Computed values

InAs₇Se₁₂ (Pc) by r²SCAN+rVV10 → calculated band gap 0.85 eV
BiTiF7 (P21) by DD-r²SCANH with spin-orbit coupling → calculated band gap 7.09 eV
ThTeSe2 (P21/m) by an optimally tuned hybrid with spin-orbit coupling → calculated band gap 1.13 eV
CuInS2 (P3m1) by HSE06 → calculated band gap 1.32 eV [measured: CuInS2 (chalcopyrite, I-42d): band gap 1.5 eV]
MoBO₃ (P6₃/m) by HSE06 → calculated band gap 3.26 eV
KNbS2 (P63/mmc) by DD-r²SCANH with spin-orbit coupling → calculated band gap 1.36 eV
Al₃ScN₄ (Pmn2₁) by PBEsol → calculated band gap 3.65 eV
zirconium(II) iodide (P6₃/mmc) by HSE06 with spin-orbit coupling → calculated band gap 0.79 eV [measured: ZrI2 (α (β-MoTe2 type), P21/m): band gap 0.1 eV (approximate, electrical)]
Mg6NbO8 (Pmma) by HSE06 → calculated band gap 1.66 eV
Sn₅GeSi₂ (I-4) by r2SCAN → calculated band gap 0.08 eV
Cd3TeO6 (R-3) by DD-RSH-CAM with spin-orbit coupling → calculated band gap 3.80 eV
MgSe (Cmcm) by HSE06 → calculated band gap 2.66 eV [measured: MgSe (zincblende, F-43m): band gap 4.0 eV]
OsRuNaKO₆ (R-3) by r²SCAN+rVV10 → calculated band gap 0.13 eV
ScYLi₂C₂ (P-4m2) by HSE06 → calculated band gap 1.10 eV
ZrWRe2N6 (Amm2) by r2SCAN → calculated band gap 0.06 eV
cubic germanium(II) telluride (Fm-3m) by r²SCANh → calculated band gap 0.40 eV [measured: GeTe (amorphous): optical gap 0.7 eV (298 K, Tauc extrapolation, optical absorption)]
DyMnNi4 (F-43m) by r2SCAN (remark: 4f levels left out) → calculated band gap 0.00 eV
In₂SbP (I-42d) by HSE06 → calculated band gap 0.76 eV
PdS2 (C2/c) by HSE06 → calculated band gap 1.09 eV [measured: PdS2 (Pbca): band gap 0.7 eV]
quartz-type germanium oxide by HSE06 → calculated band gap 5.47 eV [measured: band gap 6.6 eV (hexagonal, quartz type)]
Ni2In-type CaF2 (P63/mmc) by HSE06 → calculated band gap 8.32 eV [measured: CaF2 (Fm-3m): band gap 12.1 eV (bulk)]
aluminium orthoborate (C2/c) by GW (G₀W₀@r²SCAN) → calculated band gap 8.58 eV
Sc₄Nd₃CaTe₈ (R-3m) by r2SCAN (remark: 4f levels left out) → calculated band gap 0.00 eV
2H-vanadium(IV) sulfide (P6₃/mmc) by HSE06 → calculated band gap 0.96 eV
Zn₄CdMg₃Si₆As₁₂S₂ (P1) by r²SCANh → calculated band gap 2.39 eV
Ga₃Fe₂N₅ (Cmc2₁) by r2SCAN → calculated band gap 1.17 eV
La3ScO6 (R-3) by HSE06 → calculated band gap 5.63 eV
GeSbTe₃ (C2/m) by HSE06+D3 → calculated band gap 0.31 eV
PtIrHfScSb₂ (Pmm2) by r²SCAN+rVV10 → calculated band gap 0.86 eV
GaSi₄As (P6₃mc) by r²SCAN+rVV10 → calculated band gap 0.78 eV
CaGe₂As₂ (R-3m) by HSE06 → calculated band gap 0.00 eV
Al₂ZnCa₄Si₃Te₂ (R3m) by HSE06 → calculated band gap 0.00 eV